How well do first-principles methods describe orthorhombic SrFe2As2?

Volume: lab: 18.92 Å³/atom (diffraction) | calculated: DFT-PBE 18.95 Å³/atom